Computed values

| Compound | Space group | Case | Method | Remark | Result | expt. |
|---|---|---|---|---|---|---|
| zinc-blende AlP | F-43m | +2% biaxial strain in the (001) plane | GGA-PBEsol | - | softest optical mode frequency at q = 0 (negative if unstable) 419.8 1/cm; lattice thermal conductivity (κxx + κyy + κzz)/3 at 300 K 82.16 W/(m K); in-plane (⊥ c) lattice thermal conductivity at 300 K 84.71 W/(m K); lattice contribution to the c-axis thermal conductivity at 300 K 77.05 W/(m K); isotropic average of the lattice thermal conductivity tensor at 300 K in the absence of isotopic disorder 82.16 W/(m K) | unstrained AlP (cubic, F-43m): thermal conductivity = 92 W/(m K); unstrained AlP (zincblende, F-43m): thermal conductivity = 90 W/(m K) (298 K), thermal conductivity = 0.9 W/(cm K) |
| tetragonal ZrHfC₂ | P4/mmm | lattice parameters set to ZrTaC₂ values | GGA-PBEsol | - | electron-phonon resistivity at 300 K 12.0 μΩ-cm | - |
| Ba3CdO4 | Pm-3m | - | PET-OMAD-S (machine-learned potential) | - | arithmetic mean of the Voigt and Reuss shear moduli 41.49 GPa; VRH Young's modulus 105.5 GPa; max. Γ phonon freq. (computed cell) 247.5 1/cm; VRH Poisson's ratio 0.271; vL (polycrystal) 4.560 km/s; transverse elastic wave velocity in the polycrystal 2.556 km/s | - |
| NaLi3Br4 | Pm-3m | - | GGA-PBE | - | volume 22.8 Å3/atom | - |
| trigonal TaMoC₂ | P3̄m1 | - | LDA | - | calculated band-gap energy 0.00 eV | - |
| cubic K₄Br₃F | Pm3̄m | - | r²SCAN+D3(BJ) | doubtful: it includes the strain energy of another functional's geometry | enthalpy of mixing ΔH_mix from the Fm3̄m end members KF and KBr 116.5 meV atom⁻¹ | - |
| Ti2CuAl | P4/mmm | - | GGA-PBEsol | - | density of states within about 0.2 eV of the Fermi energy 1.157 states/eV per atom; Fermi velocity averaged over the Fermi surface 2.978 10⁵ m/s; direction-averaged Drude plasma frequency 4.941 eV; intraband plasma frequency ωp (E ∥ ab) 5.538 eV; ħω_p,c 3.451 eV; direction-averaged ρλ 7.499 10⁻¹⁶ Ω m² | - |
| rhombohedral zinc telluride | R3m | - | optB86b-vdW | - | volume 28.7 Å3/atom | ZnTe (F-43m): volume = 28.22 Å³/atom (diffraction) |
| tetragonal BPSe₄ | I4̄ | - | PET-OMAD-S (machine-learned potential) | without LO-TO splitting | top zone-centre optical mode 604 1/cm | - |
| trigonal HfZr₃Al₂C₂ | P3m1 | - | GGA-PBE | - | density of states within about 0.2 eV of the Fermi energy 0.324 states/eV per atom | - |
| cubic Zr₃NbN₄ | Pm3̄m | lattice parameters set to Ti₃NbN₄ values | LDA | - | density of states within about 0.2 eV of the Fermi energy 0.320 states/eV per atom | - |
| tetragonal TaMo | P4/nmm | - | PET-OMAD-S (machine-learned potential) | - | enthalpy of formation -0.12 eV/atom | - |